At the r2SCAN level, columbite-type zinc metavanadate shows an electron density of states mass of 5.9 m_e, an effective density of conduction states at 300 K of 3.6e+20 per cm³, a distance to the next conduction band of 0.00 eV, a hole mass of 4.0 m_e, a hole density of states mass of 11 m_e and an effective density of valence states at 300 K of 9e+20 per cm³.
At the r2SCAN level, In$_{2}$SrBaGe$_{2}$ in P$\bar{3}$m1, #164 shows an absorption of a small sphere in water (400 to 700 nm) of 13 μm²/μm³ and an absorption of a small sphere in water (700 to 1350 nm) of 6.7 μm²/μm³.
As measured, Mn2Sr2O5 (Pbam) has an ordered moment of 3.44 μB (for Mn, at 20 K, by neutron diffraction, on a powder). According to HSE06, Mn$_{2}$Sr$_{2}$O$_{5}$ in Cmmm, #65 has a sizes of the largest moments within atomic spheres (Mn) of 3.14 μB.
At the r2SCAN level, MnCu$_{3}$Se$_{2}$S$_{2}$ in C2, #5 shows an elastic constant (C46) of -0.7 GPa.
At the r2SCAN level, Ir$_{4}$RhY$_{5}$ in P4/mmm, #123 shows a nearest neighbours (Y–Ir) of 2.94 Å and a nearest neighbours (Y–Rh) of 2.96 Å.
According to r²SCAN+rVV10, C5H3NOS in P21/c has a bulk modulus of 13 GPa.
At the r2SCAN level, La2Ag3Au4 in Fmmm shows a mean Bader basin volume (La) of 21.4 Å³, a mean Bader basin volume (Ag) of 19.4 Å³ and a mean Bader basin volume (Au) of 23.4 Å³.
At the r2SCAN level, Heusler GaVCo$_{2}$ shows a mean Bader basin volume (Co) of 12.5 Å³, a mean Bader basin volume (V) of 9.6 Å³ and a mean Bader basin volume (Ga) of 12.1 Å³.
At the r2SCAN level, Pd$_{2}$Sc$_{3}$Y in Pmc2$_{1}$, #26 shows a nearest neighbours (Sc–Pd) of 2.66 Å and a nearest neighbours (Y–Pd) of 2.79 Å.
At the r2SCAN level, Al$_{15}$Mg$_{2}$Ba$_{2}$ in R$\bar{3}$m, #166 shows a theoretical band gap of 0.00 eV.
At the r²SCAN+rVV10 level, Cs$_{2}$TeO$_{3}$ (cesium tellurite) in P321, #150 shows a shear modulus of 8.2 GPa, a Young's modulus of 22.0 GPa, a Poisson ratio of 0.35, a density of 4.76 g/cm³, a hydrostatic bulk modulus of 23.8 GPa and a universal anisotropy index of 0.93.
According to r2SCAN, Zr15N16 in P-1 has a states at the Fermi level of 0.29 per eV per atom.